Computed values

r2SCAN run on tetragonal CoKF₃ (P4/mmm), 4.5 GPa finished: average volume per atom = 12.5 Å³/atom; vs experimental value: CoKF3 (Pm-3m) at ambient pressure: volume = 13.49 Å³/atom (diffraction)